{"compound": "Sc2ZrNiCu2Al3", "space_group": "Amm2", "system": "+1.5% biaxial strain in the (100) plane", "method": "r2SCAN", "DOS near EF (about ±0.2 eV) [states/eV per atom]": 0.472, "mean biaxial stress (tension positive) [GPa]": 1.043}
{"compound": "δ-TaNi3", "method": "r2SCAN+rVV10", "DOS near EF (about ±0.2 eV) [states/eV per atom]": 0.587}
{"compound": "intermetallic Co3Pt2Ni", "space_group": "P3m1, trigonal", "system": "on the lattice of Ru3Pt2Ni", "method": "LDA", "DOS near EF (about ±0.2 eV) [states/eV per atom]": 1.195, "spin polarisation near the Fermi level [%]": -67.85, "maximum spin magnetic moment on a single atom [μ_B]": 1.912}
{"compound": "PdS2Br6", "space_group": "P-1", "system": "on the lattice of PdSe2Br6", "method": "SCAN+rVV10", "average electron effective mass [mₑ]": 1.65}
{"compound": "CsBaTeF", "space_group": "P4/nmm, tetragonal", "method": "HSE06", "mass per unit volume [g/cc]": 5.010, "average nearest-neighbour interatomic distance [Å]": 3.170, "a-axis lattice constant [Å]": 5.036, "cell length c [Å]": 10.89, "mean Cs-site bond distance (CN = 8) [Å]": 3.614}
{"compound": "stannite-type copper cadmium tin selenide", "system": "-3% uniaxial strain along [100]", "method": "LDA", "strain energy [meV/atom]": 2.351, "longitudinal stress in uniaxial tension (+) or compression (−) [GPa]": -1.052}
{"compound": "Cs2NiBrCl5", "space_group": "I4mm", "system": "+1.2% biaxial strain in the (001) plane", "method": "PBEsol", "strain energy [meV/atom]": 0.349, "mean biaxial stress (tension positive) [GPa]": 0.226}
{"compound": "CsIBr", "space_group": "C2/m, monoclinic", "system": "C2/m order with 50% unlike pairs", "method": "HISS", "calculated band-gap energy [eV]": 3.50}
{"compound": "TaW6Co", "space_group": "P4/mmm", "system": "on the lattice of TaW6Mo", "method": "HSE06", "calculated band-gap energy [eV]": 0.00}
{"compound": "scandium silver copper fluoride (ScAgCu2F8)", "space_group": "I-4, tetragonal", "system": "+2.4% biaxial strain in the (001) plane", "method": "HSE06", "relative change in the (001) interplanar spacing [%]": -3.579}
{"compound": "CoPt3Ni3", "space_group": "Imm2", "method": "HSE06", "net magnetic moment μ [μB per atom]": 0.85}
{"compound": "C14H24Ge2", "space_group": "C2/m, monoclinic", "method": "rVV10", "remark": "doubtful", "average electron effective mass [mₑ]": 2.22}
{"compound": "Ag2HgSiOTe3", "space_group": "Cm, monoclinic", "method": "HSE06", "average electron effective mass [mₑ]": 0.16}
{"compound": "Sc2S2Te", "space_group": "Immm, orthorhombic", "method": "optB88-vdW", "calculated band-gap energy [eV]": 0.87}
{"compound": "C4H5N3Te", "space_group": "P-1, triclinic", "method": "SOGGA11", "calculated band-gap energy [eV]": 2.92}
{"compound": "krypton (Kr)", "space_group": "P6_3/mmc, hexagonal", "system": "at 2 GPa", "method": "r2SCAN+rVV10", "calculated minimum direct energy gap [eV]": 8.196, "expt.": "Kr (solid, Fm-3m) at ambient pressure: band gap = 11.6 eV (single crystal)"}
{"compound": "beta-Li3TaO4", "space_group": "C2/c", "system": "at 5 GPa", "method": "HSE06", "calculated band-gap energy [eV]": 6.11, "expt.": "Li3TaO4 (C2/c) at ambient pressure: smallest direct gap = 4.85 eV (diffuse reflectance)"}
{"compound": "Heusler MnCo2Si", "space_group": "Fm-3m, cubic", "system": "-2% biaxial strain in the (111) plane", "method": "PBEsol", "DOS near EF (about ±0.2 eV) [states/eV per atom]": 0.299, "Fermi velocity averaged over the Fermi surface [10⁵ m/s]": 5.195, "spin polarisation near the Fermi level [%]": 93.65, "maximum spin magnetic moment on a single atom [μ_B]": 2.908, "strain energy [meV/atom]": 14.49, "mean biaxial stress (tension positive) [GPa]": -11.06, "expt.": "unstrained MnCo2Si (Heusler, Fm-3m): ordered moment = 3.57 μB (for Mn)"}
{"compound": "Sn2Ge2Si3", "space_group": "R3m, rhombohedral", "system": "+0.8% biaxial strain in the (0001) plane", "method": "BEEF-vdW", "strain energy [meV/atom]": 1.280, "mean biaxial stress (tension positive) [GPa]": 1.048}
{"compound": "C10H10Br6IN2P", "space_group": "C2/m, monoclinic", "method": "r2SCAN+D3(BJ)", "atomic volume [Å^3/atom]": 16.0}
{"compound": "ordered CuBS1.5Se0.5", "space_group": "Pc, monoclinic", "method": "AM05+U", "median optical transition energy [eV]": 5.500}
{"compound": "β1-K2ThF6", "method": "mBEEF", "calculated band-gap energy [eV]": 7.05}
{"compound": "ZnTa2O6", "space_group": "C2", "method": "r2SCAN", "a-axis lattice constant [Å]": 9.946, "lattice parameter b [Å]": 3.850, "cell length c [Å]": 6.325, "mass per unit volume [g/cc]": 7.750, "average nearest-neighbour interatomic distance [Å]": 1.884, "β (conventional cell) [deg]": 112.2}
{"compound": "C16H24F4CuN2", "space_group": "C2, monoclinic", "method": "TPSSh", "maximum spin magnetic moment on a single atom [μ_B]": 0.734}